According to HISS, cadmium on the silver site in monoclinic AgCrP$_2$S$_6$ in P2/c, monoclinic (on 1 of 4 sublattice sites) (remark: not the ground state; doubtful) has a calculated largest E$_g$ near the Fermi energy of 1.257 eV. Experimentally, undoped AgCrP2S6 (P2/c) has an optical gap of 1.32 eV (300 K, absorption onset from transmission and reflection).

According to HISS, the (11-20) surface of Zr3NbN4 in R-3m (8.0 Å film) has a density of states N(E) averaged over approximately E$_F$ ± 0.2 eV of 0.394 states/eV per atom.

According to vdW-DF-cx, a (101)-oriented tetragonal Ti$_2$Ni$_2$Al surface in P4/mbm, tetragonal (film thickness 9.6 Å) has a work function φ of 3.33 eV.

According to DFT (PBEsol), bismuth on the titanium site in orthorhombic TiPdSi in Pnma, orthorhombic (on 1 of 8 sublattice sites) has an energy of substitution of 3.84 eV.

At the PET-OMat-S (machine-learned potential) level, rhombohedral BaPd$_2$Au in R$\bar{3}$m, rhombohedral shows a lowest zone-centre optic mode frequency (negative when imaginary) of 38.45 cm-1.

According to hybrid DFT (HSE06), the (101) surface of CoPt5Cu4 in P4/mmm (10.8 Å film) (remark: doubtful: the cells may differ in a second way, such as a distortion that only some of them made, so their differences needn't come from the stated change) has a work function φ of 4.92 eV.

At the DFT (PBEsol) level, tetragonal TiAuAl$_2$ in P4/mmm, tetragonal shows a V/N of 15.6 Å³ per atom.

According to hybrid DFT (HSE06), a (100) film of Mg$_2$ScSn$_3$ (thickness ≈ 9 Å, indexed as {110} in the underlying tetragonal cell, Cd substituted for the outermost Mg) has a calculated band gap E$_g$ of 0.00 eV.